Calculated properties

When unstrained NbN (δ, cubic, Fm-3m) is measured, the band gap is 0 eV (a metal, no gap). When delta′-niobium nitride (+3% strain along [11-20], no Poisson relaxation) is calculated with HSE06, the calculated bandgap energy is 0.0 eV.

We ran r2SCAN on Zr2Co3Ni in R-3m (+1.5% biaxial strain in the (10-10) plane, other dimensions held) and found that its calculated bandgap energy is 0.0 eV.

We ran HSE06 on In$_4$N$_2$PAs in P3m1, #156 and found that its calculated bandgap energy is 0.0 eV.

We ran HSE06 on K$_3$AsP$_2$ in C2/c, #15 (uniaxial strain ε = -0.8% along [100]) and found that its calculated bandgap energy is 1.1 eV.

When Ga$_3$Al$_3$Mn$_2$ in C222, #21 (biaxial ε$_∥$ = -1.2%, (001) plane) is calculated with PBEsol+DMFT, the calculated bandgap energy is 0.0 eV.

We ran rev-vdW-DF2 on ReMoTe$_4$ in P-6m2, #187 (P = 4 GPa) and found that its calculated bandgap energy is 0.0 eV.

We ran LDA (VWN) on Fe3In in P63/mmc (spins up-up-down) and found that its calculated bandgap energy is 0.0 eV.

When Cu3AuS2 in R32 is calculated with evGW0@PBEsol (remark: doubtful: the step to a band edge, which was taken from another method's bands, may not hold here), the calculated bandgap energy is 1.5 eV.

We ran AM05 on Fe$_5$ZrSc$_4$ in P4/mmm, #123 (P = 6 GPa) and found that its calculated bandgap energy is 0.0 eV.

We ran r2SCAN on Cs2AuIrCl6 in Fm-3m and found that its calculated bandgap energy is 0.3 eV.

We ran PBEsol on Cu$_5$Lu in P6/mmm, #191 and found that its calculated bandgap energy is 0.0 eV.

Experimentally, Sn2TiO4 (P42/mbc) has an optical gap of 1.5 eV (roughly, the onset of the photovoltage, at an unstated temperature, by surface photovoltage spectroscopy, on a powder). When Sn2TiO4 in P42/mbc (+1.5% biaxial strain in the (001) plane) is calculated with PBE0, the calculated bandgap energy is 2.8 eV.

When GaAl$_2$Pd$_3$Zr$_3$ in Amm2, #38 is calculated with WC, the calculated bandgap energy is 0.0 eV.

When Co$_4$Fe$_3$Ge$_2$ in P-3m1, #164 is calculated with PBEsol+DMFT, the calculated bandgap energy is 0.0 eV.

We ran optB86b-vdW on AlGa$_6$PSb$_6$ in Imm2, #44 (remark: doubtful: the gap is so narrow that the bands may be crossed or inverted) and found that its calculated bandgap energy is 0.1 eV.

When Zn$_3$Pt$_2$SrBa in Cm, #8 is calculated with r2SCAN, the calculated bandgap energy is 0.0 eV.